First-principles data

rhombohedral LaAlO3 (R-3c), +3% biaxial strain in the (11-20) plane, other dimensions held
functional: LDA
ε(0): 32.9
experimental value: unstrained LaAlO3 (R-3c): static permittivity 24 (single crystal, 300 K, at 10 GHz)

AuAg9In2 (Cmmm), at a pressure of 12 GPa
functional: r2SCAN
maximum distance from In to its first-shell neighbors: 2.893 Å
relative volume change: -8.828 %

SnZrO3 (Pm-3m)
functional: PET-OMAD-S (machine-learned potential)
average volume per atom: 14.0 Å3/atom

CuAuGa2Se4 (I-4), on the lattice of CuAgGa2Se4
functional: B3LYP
calculated band gap Eg: 1.10 eV

MoCrSi2 (P21), -1.6% (100) biaxial strain
functional: r2SCAN
a-axis lattice constant: 4.773 Å
lattice constant b: 4.658 Å
lattice parameter c: 4.646 Å
ρ: 6.563 g cm⁻³
⟨dNN⟩: 2.350 Å
minimum first-shell coordination distance d_min of Cr: 2.305 Å

LaCrAsS (P4/nmm)
functional: PET-OMat-S (machine-learned potential)
G_VRH: 14.38 GPa
VRH Young's modulus: 38.70 GPa
ν_VRH: 0.346
longitudinal sound speed in the polycrystalline material: 3.418 km/s
transverse wave speed cT in a polycrystalline solid: 1.660 km/s
Debye temperature ΘD from the average sound velocity: 193.3 K

MgZnO2 (R-3m), -1.2% biaxial strain in the (0001) plane
functional: PBEsol
a-axis lattice constant: 2.971 Å
lattice parameter c: 14.73 Å
ρ: 5.384 g cm⁻³
⟨dNN⟩: 2.099 Å
minimum first-shell coordination distance d_min of Zn: 2.131 Å
maximum distance from Zn to its first-shell neighbors: 2.131 Å

Rb12IClBr10 (C2/m), at a pressure of 4.5 GPa
functional: CHGNet 0.3.0+D3(BJ) (machine-learned potential)
average volume per atom: 29.7 Å3/atom

InNiPdSn (P3m1)
functional: r2SCAN
D(E) averaged from about 0.2 eV below to about 0.2 eV above EF: 0.483 states/eV per atom
⟨vF⟩: 6.043 10⁵ m/s

tetragonal hafnia, applied [001]–[100] shear of +3%
functional: PBEsol
⟨dNN⟩: 2.054 Å
minimum first-shell coordination distance d_min of Hf: 2.052 Å
maximum distance from Hf to its first-shell neighbors: 2.060 Å

GeBi3SbTe7 (P3m1), +2.4% (0001) biaxial strain
functional: rev-vdW-DF2
remark: doubtful: the gap is so narrow that the bands may be inverted
mh* (harmonic average over directions): 0.066 m0

CdPbAs2 (P-4m2)
functional: PET-MAD-S 1.6 (machine-learned potential)
ΔEf: -0.06 eV atom⁻¹

YAl5N6 (P-3m1), at a pressure of 12 GPa
functional: SCAN
calculated band gap Eg: 0.38 eV

rutile GeO2 (P42/mnm)
functional: LDA
average volume per atom: 9.2 Å3/atom
experimental value: volume 9.22 Å³/atom (diffraction)

Y2Sc3InN6 (P3m1)
functional: SevenNet-l3i5 (machine-learned potential)
ΔEf: -1.48 eV atom⁻¹

TaWSSe3 (P3m1), -2% uniaxial deformation along [11-20]
functional: PBE+D3(BJ)
average strain perpendicular to the loading direction: 0.349 %

In3GaBi4 (Pmm2), +2.4% (100) biaxial strain
functional: PBEsol
D(E) averaged from about 0.2 eV below to about 0.2 eV above EF: 0.284 states/eV per atom
elastic strain energy: 3.264 meV atom⁻¹
mean in-plane normal stress in the tension-positive convention: 0.818 GPa

YSc2AlN4 (I4/mmm)
functional: PET-MAD-S 1.6 (machine-learned potential)
softest optical mode frequency at q = 0 (negative if unstable): -245.8 cm^-1

SiGeO4 (I41md), +2% uniaxial deformation along [001]
functional: PET-MAD-S 1.6 (machine-learned potential)
elastic strain energy: 5.371 meV atom⁻¹
longitudinal stress in uniaxial tension (+) or compression (−): 9.882 GPa

CaCu2ZrS4 (Pc)
functional: PBE
calculated direct band gap: 1.055 eV

Si5GeN8 (Cc), +6.75% shear strain between [001] and [010]
functional: GFN1-xTB (tight binding)
calculated direct band gap: 3.968 eV

Ge5Si (Imm2)
functional: r2SCAN
softest optical mode frequency at q = 0 (negative if unstable): 78.05 cm^-1

strontium stannate (P4/mbm), -2.25% (001) biaxial strain
functional: PBE
average volume per atom: 13.4 Å3/atom
experimental value: unstrained SrSnO3 (Pnma): volume 13.13 Å³/atom (diffraction)

In2Ga2SeTe3 (Fmm2), -1.5% (001) biaxial strain
functional: LDA
elastic strain energy: 3.361 meV atom⁻¹
mean in-plane normal stress in the tension-positive convention: -1.284 GPa